Pb2S3Te2Zn3 (No. 160) by DFT-PBEsol → density of states within about 0.2 eV of the Fermi level 0.158 states/eV per atom
Rb2Se (rubidium selenide) (No. 43), using the Cs2Se cell parameters by DFT-HSE06 → computed smallest direct gap 2.278 eV
β-HfMo2O8 (C2/c), +2% biaxial strain in the (001) plane by DFT-PBEsol → energy relative to the unstrained cell 5.920 meV/atom, mean in-plane stress, positive in tension 3.547 GPa
AuPt2Zn3 (No. 123) by DFT (LDA) → density of states within about 0.2 eV of the Fermi level 0.266 states/eV per atom
Ga2Se2Zn (No. 166) by DFT (LDA) (remark: doubtful: the gap is so narrow that the bands may be inverted) → hole mass (harmonic mean over directions) 0.095 m_e
LiNOZr (No. 187) by PET-MAD-S 1.6 (machine-learned potential) → lowest optical phonon at the zone centre (negative if imaginary) 257.6 cm⁻¹, mean lattice thermal conductivity at 300 K 23.97 W/(m K), lattice thermal conductivity across the c axis at 300 K 18.26 W/(m K), lattice thermal conductivity along the c axis at 300 K 35.39 W/(m K), mean lattice thermal conductivity at 300 K with a single isotope of each element 24.52 W/(m K)
Hg2Pb3SSe4 (No. 160) by HISS → computed smallest direct gap 1.105 eV
Sn (Cmcm) by DFT-HSE06 → computed smallest direct gap 0.479 eV; vs measured: Sn (α, Fd-3m): band gap 0.0 eV (300 K)
Al4AsPSb2 (No. 25) by HISS → volume 25.0 Å³/atom
Al6RhZn2 (No. 189) by DFT-HSE06 (remark: without LO-TO splitting) → top optical phonon 313 cm-1
TaMnCoAl (F-43m) by DFT-r2SCAN → hole mass (harmonic mean over directions) 0.667 m_e
double perovskite strontium aluminum niobate, under uniaxial strain of +4.5% in the [111] direction, other dimensions fixed by DFT-HSE06 → computed band gap 4.31 eV
SrYAl4 (F-43m) by PET-OMAD-S (machine-learned potential) → shear modulus (Hill average) 43.16 GPa, Young's modulus (Hill average) 104.8 GPa, elastic constant C11 123.0 GPa, elastic constant C12 29.97 GPa, elastic constant C44 41.05 GPa, Poisson's ratio (Hill average) 0.214
As4Se3 (R-3m) by rVV10 → bulk modulus 44 GPa
α-PbO2-type tin dioxide (No. 60), sheared by +1.8% between the [010] and [100] axes by DSH → computed smallest direct gap 4.326 eV; vs measured: SnO2 (Pbcn): band gap 3.74 eV (film, optical transmission)
CdTiSeO6 (P312) by LAK → energy of formation -1.78 eV/atom